formula, experimental value, functional, volume [Å³/atom]
wurtz-stannite MgCu2SiSe4, "volume = 21.98 Å³/atom (293 K, diffraction)", DFT-r2SCAN, 21.9